{"compound": "cubic perovskite KNbO3", "system": "at 4 GPa", "method": "LAK", "remark": "doubtful", "effective mass of electrons [m_e]": 0.43}
{"compound": "COSe", "space_group": "R3m", "method": "HSE06+D3", "computed lowest direct band-gap energy E_dir [eV]": 5.475, "isotropic shear modulus μ (Hill approximation) [GPa]": 2.54, "isotropic Young's modulus in the Voigt–Reuss–Hill (VRH) scheme [GPa]": 6.40, "second-order elastic constant C11 [GPa]": 6.71, "second-order elastic constant C12 [GPa]": 2.59, "second-order elastic constant C13 [GPa]": 0.71}
{"compound": "In4Ga2P5As", "space_group": "P3m1, trigonal", "method": "DFT-r2SCAN", "volume [A^3/atom]": 24.3}
{"compound": "NiAuSn", "space_group": "F-43m, cubic", "method": "PBEsol+DMFT", "largest persistent d-electron local moment in the paramagnet [μ_B]": 0.302, "max. d-shell μ_inst [μ_B]": 1.008, "quasiparticle mass enhancement": 1.936}
{"compound": "PbHfSiO5", "space_group": "C2/c", "method": "MACE-MPA-0 (machine-learned potential)", "lowest zone-centre optic mode frequency (negative when imaginary) [cm-1]": 18.14}
{"compound": "In2Ge2O5", "space_group": "P-3m1, trigonal", "method": "GW (G0W0@r2SCAN)", "absorption edge at α = 10 μm⁻¹ [eV]": 2.017, "reflectivity at 589 nm [%]": 29.26, "real refractive index (589 nm)": 3.196, "extinction coefficient at 589 nm": 0.683, "real refractive index (193 nm)": 1.495, "extinction coefficient at 193 nm": 1.972}
{"compound": "Ta2WMo5", "space_group": "I4/mmm, tetragonal", "method": "DFT-r2SCAN", "volume [A^3/atom]": 16.2}
{"compound": "SiP", "space_group": "Pnnm", "system": "at 8 GPa", "method": "r2SCAN+SOC", "volume [A^3/atom]": 16.2, "lab value": "SiP (Cmc21) at ambient pressure: volume = 20.64 Å³/atom (293 K, diffraction)"}
{"compound": "In2Al4As5Sb", "space_group": "P3m1, trigonal", "system": "+1% biaxial strain in the (0001) plane", "method": "DFT-HSE06", "computed E_gap [eV]": 1.10}
{"compound": "KCeRu2O6", "space_group": "P4/mmm", "method": "LAK", "remark": "doubtful: it includes the strain energy of another functional's geometry", "enthalpy of formation [eV per atom]": -2.04}
{"compound": "VMnFeMg", "space_group": "F-43m, cubic", "method": "MACE-MPA-0 (machine-learned potential)", "remark": "without LO-TO splitting", "highest optical phonon frequency at Γ [cm-1]": 330}
{"compound": "Ge4H8N2S2", "space_group": "C2/c, monoclinic", "method": "r2SCAN+rVV10", "enthalpy of formation [eV per atom]": 0.05}